| formula | symmetry | system | functional | remark | result | experiment |
|---|---|---|---|---|---|---|
| K3LaP2O8 | P2_1/m | - | r2SCAN+rVV10 | - | ρ_calc 3.70 g/cm3; formation energy ΔEcp relative to the most competing phases -47 meV per atom; cohesive energy (E_coh) 5.51 eV per atom | - |
| Co9Ge4B2(321) slab | I-42m | - | RPBE | - | surface energy γ 1.60 J m⁻² | - |
| Hf3P | P42/n | (120) surface | r²SCAN | - | surface energy γ 2.06 J m⁻² | - |
| CaSnO3 | Pnma | - | G0W0 with the Bethe-Salpeter equation (from r2SCAN) | estimated for the indirect exciton, with the direct one at 4.56 eV | calculated optical bandgap at the G0W0/BSE level 4.46 eV | band gap = 4.6 eV (powder, diffuse reflectance) |
| Rh4Mn3LaO12 | R-3 | - | HSE06 | - | maximum local magnetic moment 3.32 μB; Js 0.00 T; energy of the lowest non-ferromagnetic order relative to the ferromagnetic state -11.6 meV per magnetic atom | - |
| CdZn2Se3 | Cc | Bi on Se's site | r2SCAN+rVV10, against HSE06's band edges | - | defect donor level below the conduction band edge 1.39 eV; acceptor ionisation energy (EA − EV) 1.20 eV; energy separation between the deepest defect level and the nearest band edge 0.87 eV | - |
| Cu6Sr2As5 | I4/mmm | - | r²SCAN | - | ΔHf -0.46 eV per atom | - |
| Y2S3 | R-3m | - | r2SCAN+rVV10 | - | interlayer slip barrier per unit area 1.43 meV/Å^2 | - |
| In3Ag4Na2 | P-3m1 | - | r²SCAN | - | calculated Eg 0.00 eV | - |
| Nb14S5 | Pnma | - | r²SCAN | - | ΔHf -0.65 eV per atom | - |
| Ag3Pt2 | R-3m | - | r²SCAN | - | mean atomic volume 16.2 Å³/atom | - |
| CuAs2O6 | C2/m | - | r2SCAN+U | - | net magnetic moment μ 0.00 μB/atom | - |
| TaFeP | Pnma | (101) surface, no spin | r²SCAN | - | surface energy γ 2.78 J m⁻² | - |
| Ti3Ge | I-4 | - | r2SCAN+rVV10 | - | G-modulus 66 GPa; Young's modulus 170 GPa | - |
| beta-uranium disilicide(10-11) slab | - | - | RPBE | - | E_ads(H) from RPBE -0.01 eV | - |
| ZnSmCsTe3(010) slab | Cmcm | - | HSE06, as a correction to r2SCAN+rVV10 | 4f levels left out | HSE06-calculated ionization energy (IE) 3.16 eV; hybrid-functional (HSE06) electron affinity at the most stable facet 1.28 eV | - |
| GdPd | Pm-3m | - | r²SCAN | - | G-modulus 29 GPa; Young's modulus 79 GPa | - |
| LaNi2Al3 | P6/mmm | - | r²SCAN | - | ρ_calc 5.55 g/cm3; formation energy ΔEcp relative to the most competing phases 61 meV per atom; cohesive energy (E_coh) 4.60 eV per atom; electronic density of states at the Fermi level N(EF) 0.60 per eV per atom | - |
| Ta3YN6 | P2_1/m | - | r2SCAN, harmonic | - | r2SCAN frequency of the lowest optical mode at Γ (negative values denote imaginary frequencies) 2 cm⁻¹; highest Γ-point phonon frequency without LO-TO splitting (r2SCAN) 808 cm⁻¹; lowest r2SCAN phonon frequency at zone-boundary points q = G/2 (negative if imaginary) -17 cm⁻¹; max. imag. phonon freq. (r2SCAN, listed as negative, 0 if none) -17 cm⁻¹; upper limit of the r2SCAN phonon spectrum 809 cm⁻¹ | - |
| α-boron trioxide | P3_121 | - | HSE06 | - | calculated Eg 8.52 eV | band gap = 9.0 eV (α, hexagonal) |
| In4MnZnS8 | Cm | - | r2SCAN+rVV10 | - | area-normalized exfoliation energy 21.56 meV/Å^2 | - |
| GaScN2 | Pna2_1 | - | a search for surface states (r2SCAN) | may differ on a face or cut of like energy | calculated surface electronic gap from a semilocal exchange-correlation functional 2.49 eV | - |
| titanite-type CaSi2O5 | C2/c | - | HSE06 | - | calculated Eg 7.04 eV | - |
| AlAu2Sc | Fm-3m | - | r²SCAN | - | ρ_calc 11.01 g/cm3; formation energy ΔEcp relative to the most competing phases 30 meV per atom; cohesive energy (E_coh) 4.35 eV per atom; electronic density of states at the Fermi level N(EF) 0.44 per eV per atom | - |
| Zn2SrP2 | P-3m1 | - | HSE06+D3 | - | calculated Eg 1.45 eV | band gap = 1.7 eV (powder, diffuse reflectance) |
| SnTi3O8 | P2 | - | DD-r2SCANH with spin-orbit coupling | - | calculated Eg 4.36 eV | - |
| GaPdNi3La(001) slab | P2/m | non-spin-polarized | r²SCAN | - | surface energy γ 1.46 J m⁻² | - |
| lithium iron arsenide | P4/nmm | - | r²SCAN | - | G-modulus 36 GPa; Young's modulus 87 GPa | - |
| Zn15Mg2Ca2(0001) slab | R-3m | - | RPBE | relaxed again to a volume 9% larger than its try's | E_ads(N) from RPBE -0.13 eV | - |
| Ba17PbCr12S36 | C2 | (100) surface | r²SCAN | - | surface energy γ 0.68 J m⁻² | - |
| ScZnRbSe3 | Cmcm | - | r²SCAN | - | ΔHf -1.54 eV per atom | - |
| strontium nitrate | Pa-3 | - | r²SCAN | - | mean atomic volume 13.0 Å³/atom | volume = 13.09 Å³/atom (diffraction) |